Simulation summary

Compound & Symmetry & lab value & Theory & Mean atomic volume [Å³/atom] \\
\hline
BaCoPtO4 & P-1 & - & r2SCAN+U & 13.8 \\
La4CuP4O & Cm & - & r2SCAN+rVV10 & 23.1 \\
MoMnCo2 & Cmcm & - & r2SCAN meta-GGA & 12.7 \\
PbLa3W4O14 & C2/m & - & r2SCAN+U & 13.7 \\
Sc3InSe6 & C222 & - & r2SCAN+rVV10 & 24.4 \\
Nb2SiO5 & P-1 & - & r2SCAN meta-GGA & 11.1 \\
Zr3Ge2 & P4/mbm & - & r2SCAN meta-GGA & 19.5 \\
YCuS2 & I-42d & YCuS2 (Pnma): volume 21.06 Å³/atom (diffraction) & r2SCAN meta-GGA & 23.1 \\
ThMn2B2 & I4/mmm & - & r2SCAN meta-GGA & 13.7 \\
Li4InO2 & R-3m & - & r2SCAN+rVV10 & 11.4 \\
CuPO3 & Pma2 & - & r2SCAN meta-GGA & 15.4 \\
AuSbO & P-1 & - & r2SCAN+rVV10 & 19.1 \\